Q: What does HSE06 give for Mg<sub>5</sub>STe<sub>4</sub> (Imm2)?
A: The computed E<sub>g</sub>^dir is 2.882 eV.

Q: What does ωB97X give for AuK<sub>2</sub>I (Fm-3m)?
A: The computed E<sub>g</sub>^dir is 6.842 eV.

Experimentally, GaSb (F-43m) has a band gap of 0.81 eV (zincblende, 4 K).
Task: estimate the HISS result for zinc-blende GaSb (F-43m).
Answer: computed E<sub>g</sub>^dir 1.145 eV

Task: estimate the DSH result for Ga<sub>3</sub>Al<sub>3</sub>InP<sub>4</sub>Sb<sub>3</sub> (Cm) ((001) biaxial strain, ε = -1.5%).
Answer: computed E<sub>g</sub>^dir 0.932 eV